DFT results

Within PBE+D3(BJ), ReWSe4 (space group P2_1/m) (under 4 GPa) is found to have a V/N of 19.0 Å³ per atom.
A 2D sheet of MoSe2 was studied in HSEsol, where its IP equals 5.83 eV.
Within PET-OMat-S (machine-learned potential), TaVO5 (space group P21/m) (+1% uniaxial strain along [100], other dimensions held) is found to have a strain energy Es of 0.699 meV per atom and a σ_uniaxial (tensile > 0) of 1.571 GPa.
Within DFT-PBEsol, AlRhMnTa (space group F-43m) is found to have a formation energy from the elements of -0.56 eV per atom.
PdNi3Ge4 (space group Pm) (-1% uniaxial strain along [100]) was studied in SevenNet-0 (machine-learned potential), where its strain energy Es equals 0.232 meV per atom and its σ_uniaxial (tensile > 0) equals -0.526 GPa.
Within rev-vdW-DF2, Cr2OTeCl2 (space group Pmm2) (constrained to the Cr2OTeBr2 lattice) is found to have a DOS near EF (about ±0.2 eV) of 0.605 states/eV per atom, a spin polarisation in the vicinity of the Fermi level of 90.16 % and a maximum atom-resolved spin moment of 3.577 Bohr magnetons.
Within DFT (r2SCAN), AlMo4C3 (space group P6_3/mmc) (-3% uniaxial strain parallel to [11-20]) is found to have a V/N of 11.8 Å³ per atom.
Within DFT (LDA), InAuCl4 (space group C2/m) is found to have a V/N of 23.5 Å³ per atom.
Within LAK, cubic GeTe is found to have a formation energy from the elements of 0.11 eV per atom. As measured, GeTe (R3m) has a formation enthalpy of -7.8 kcal/mol, or -0.169 eV/atom (298 K).
Within DFT-PBE, MnMgSe2 (space group P-3m1) (remark: not the ground state) is found to have a V/N of 20.7 Å³ per atom.
α-cristobalite SiO2 (space group P41212) (+2% uniaxial strain along [001], other dimensions held) was studied in non-SCC DFTB (tight binding) (remark: without LO-TO splitting), where its maximum zone-center phonon frequency (no LO-TO splitting) equals 1186 cm⁻¹. In experiments on unstrained SiO2 (P41212), the highest zone-centre phonon is 1196 cm⁻¹ (powder, infrared spectroscopy).
Within DFT (r2SCAN), Pt8Ge3Si5 (space group Cm) (remark: doubtful: it includes the strain energy of another functional's geometry) is found to have a formation energy from the elements of -0.60 eV per atom.